Calculated properties

Compound; Symmetry; Case; measured; Method; Result
orthorhombic Mg2HgCdSe4; No. 25; under +4.5% shear between [010] and [100]; -; DFT-PBE; softest optical mode frequency at q = 0 (negative if unstable) 28.21 1/cm
orthorhombic TiHfPb2O6; No. 38; -; -; PBE+U; hole effective mass (harmonic mean over directions) 0.571 mₑ
orthorhombic MnLiO2; No. 70; (001) in-plane biaxial strain of -0.75%; unstrained MnLiO2 (Pmmn): volume 9.23 Å³/atom (diffraction); SevenNet-0 (machine-learned potential); V/N 9.7 Å^3/atom
rhombohedral Pb2STe; No. 166; (11-20) in-plane biaxial strain of -0.5%; -; DFT-PBEsol; "cell parameter a 4.347 Å; unit-cell edge length c 21.21 Å; theoretical density 8.202 g/cc; avg. NN distance rNN 3.014 Å; shortest Te nearest-neighbour distance 3.179 Å; maximum distance from Te to its first-shell neighbors 3.188 Å"
Na2ZnTe2; P21/c; -; -; DFT-PBE; heat of formation -0.74 eV/atom
orthorhombic AlYLa2O6; No. 38; -; -; DFT-PBEsol; heat of formation -3.41 eV/atom
HgZn3Se4; P3m1; -; -; DFT (r2SCAN); heat of formation -0.67 eV/atom
monoclinic Nb5Zr; No. 10; under uniaxial strain of +1.5% in the [010] direction, other dimensions fixed; -; DFT-PBEsol; average DOS within approximately ±0.2 eV of the Fermi level 1.530 states/eV per atom